First-principles data

Compound & Symmetry & Functional & Result & experiment \\
\hline
CdCl2-type nickel(II) iodide & R$\bar{3}$m, no. 166 & PBE+D3 & ion-clamped dielectric constant 13.3 & - \\
zincblende gallium(III) arsenide & - & BEEF-vdW & cell volume per atom 24.2 Å³ per atom & volume = 22.59 Å³/atom (diffraction) \\